Simulation summary

Calculations on the magnesium silicide Mg₂Si [Fm-3m, no. 225] with DFT-r2SCAN yield a cell volume per atom of 21.2 Å3/atom. Experimentally, it has a volume of 21.34 Å³/atom (diffraction).

Calculations on AsCu₂GeSr [I4mm, no. 107] with linear response in PBEsol yield a λe-ph of 0.29.

With DFT-r2SCAN, we obtain for H₄Na₂O₄Zn [P2₁/c, no. 14] a formation energy of -1.40 eV per atom.

With r²SCAN+rVV10, we obtain for the rubidium bromide RbBr₃ [P4/mmm, no. 123] a static dielectric constant κ of 16.7.